{"compound": "V₆IrAu", "space_group": "Pm3̄", "method": "MACE-MPA-0 (machine-learned potential)", "remark": "without LO-TO splitting", "highest-frequency Γ mode without LO–TO splitting [cm⁻¹]": 220}
{"compound": "CdPb₂I₆", "space_group": "C2/m", "method": "rVV10", "calculated lowest direct bandgap [eV]": 2.205}
{"compound": "RuIn₃", "space_group": "P4₂/mnm", "system": "(110) biaxial strain, ε = -1.2%", "method": "DFT-HSE06", "calculated energy band gap [eV]": 0.5}
{"compound": "SrO₂", "space_group": "Cmcm", "system": "+0.75% strain applied along the [001] axis", "method": "evGW@r²SCAN", "calculated lowest direct bandgap [eV]": 6.818}
{"compound": "α-PbO₂", "space_group": "Pbcn", "measured": "volume 13.49 Å³/atom (diffraction)", "method": "HSE12+SOC", "volume [Å3/atom]": 13}
{"compound": "CdSn₂Se₂Te", "space_group": "P3m1", "method": "DFT-r2SCAN", "lowest q = 0 optical phonon frequency ν_opt (minus sign if imaginary) [cm⁻¹]": 34.50}
{"compound": "Zr₂FeIn", "space_group": "P4/mmm", "method": "optB86b-vdW", "remark": "doubtful", "average v_F [10⁵ m/s]": 2.838}
{"compound": "ScAlWO₆", "space_group": "P3̄1c", "method": "vdW-DF3-opt1", "m_e* [mₑ]": 2.01}